BaSrTi2O6 in Pm, at 4 GPa
functional: PBE0
calculated minimum direct band gap: 4.628 eV
experiment: BaSrTi2O6 (alloy, Pm-3m): smallest direct gap = 3.96 eV (film, optical transmittance)

ordered Sn1.5Ge0.5SiN4 in C2, -0.8% strain applied along the [010] axis
functional: PBE
calculated minimum direct band gap: 1.023 eV